Calculations on CaMnF6 (space group R-3) (-4.5% uniaxial strain along [0001]) with HSE yield a net moment of 0.38 μB/atom.

With r²SCAN, we obtain for CuCaF4 (space group P21/c) a net moment of 0.17 μB/atom.

With LDA, we obtain for GaNi2Pd (space group P4/mmm) a net moment of 0.16 μB/atom.

With r²SCAN+rVV10, we obtain for nickel stannate (NiSnO3) (space group R-3) (-2.25% uniaxial strain along [11-20], other dimensions held) a net moment of 0.40 μB/atom.

Calculations on NiPtIrHf (space group Pmmm) (on the lattice of TiIrPtNi) with rMS-RPBEl yield a net moment of 0.13 μB/atom.

Calculations on FeCo2Ga (space group Fm-3m) (+1.6% biaxial strain in the (001) plane) with rSCAN yield a net moment of 1.31 μB/atom. In experiments on unstrained FeCo2Ga (Fm-3m), the saturation moment per atom is 1.26 μB.

With LDA+U, we obtain for BaMo2O4 (space group Imma) a net moment of 0.00 μB/atom.

With GGA-PBEsol, we obtain for D019 Co3W (+3% biaxial strain in the (10-10) plane, other dimensions held) a net moment of 0.23 μB/atom.

With optB88-vdW, we obtain for VMo2S3Se3 (space group P3m1) (remark: doubtful) a net moment of 0.07 μB/atom.

Calculations on Heusler GaMnCo2 with MS-PBEl yield a net moment of 1.03 μB/atom. In experiments on GaMnCo2 (Fm-3m), the saturation moment per atom is 1.01 μB (cubic Heusler).

Calculations on Cu2Co3Fe (space group P2/m) with r²SCAN yield a net moment of 1.42 μB/atom.

Calculations on Fe2Co3Ge (space group P-3m1) (-2% uniaxial strain along [0001]) with MS-PBEl yield a net moment of 1.78 μB/atom.

Calculations on Ti2Ta3CN4 (space group P-6m2) (on the lattice of Ta3V2CN4) with r²SCAN-L yield a net moment of 0.13 μB/atom.

With HSE, we obtain for Mn3LiS4F2 (space group P-3m1) a net moment of 1.20 μB/atom.

Calculations on Cu3Ni4 (space group R3) (on the lattice of Pt4Cu3) with PBEsol+SOC yield a net moment of 0.26 μB/atom.

Calculations on FeK2GeTe4 (space group I-42m) (-1% uniaxial strain along [001]) with r²SCAN+rVV10 yield a net moment of 0.50 μB/atom.

With MS2, we obtain for L12 Pt3Cr (+2.25% biaxial strain in the (110) plane, other dimensions held) a net moment of 0.68 μB/atom. In experiments on unstrained Pt3Cr (Cu3Au type, Pm-3m), the saturation moment per atom is 0.545 μB (0 K, ordered state).

With AM05, we obtain for Zn2MnBa2As2O2 (space group I4/mmm) (-0.5% biaxial strain in the (001) plane) a net moment of 0.53 μB/atom.

With GGA-PBEsol, we obtain for AlCoRu (space group Cmcm) (-0.8% biaxial strain in the (001) plane) a net moment of 0.62 μB/atom.

Calculations on iron platinum (FePt) (space group P4/mmm) (on the lattice of TaPt) with LDA yield a net moment of 1.67 μB/atom. As measured, unstrained FePt (P4/mmm) has a net moment of 1.7 μB/atom.

With r²SCAN, we obtain for FePd3Mn4 (space group P4/mmm) a net moment of 2.52 μB/atom.

Calculations on FeAs2O (space group Pmc21) (-3.6% uniaxial strain along [100], other dimensions held) with r²SCAN+D3(BJ) yield a net moment of 0.00 μB/atom.

With HSE03, we obtain for Co2Gd2Si5Ge (space group Amm2) a net moment of 1.39 μB/atom.

With r²SCAN, we obtain for Ba2LaRuO6 (space group R-3) (+1% uniaxial strain along [11-20]) (remark: not the ground state) a net moment of 0.30 μB/atom.